We ran PW91 on tetradymite-type Sb2SeTe2 and found that its calculated electronic band gap is 0.00 eV. When it is measured, the band gap is 0.34 eV (296 K, optical transmission).

When the (100) face of Al4GaP3As2 (Imm2) (7.9 Å film) is calculated with PBE0@PBE, the calculated electronic band gap is 2.66 eV.

We ran DFT (LDA) on the (100) surface of Al5PAs4 (Imm2) (4.0 Å film) and found that its calculated electronic band gap is 1.93 eV.

We ran DFT (PBEsol) on the (010) surface of Al4PAs3 (Cm) (9.9 Å film) and found that its calculated electronic band gap is 1.54 eV.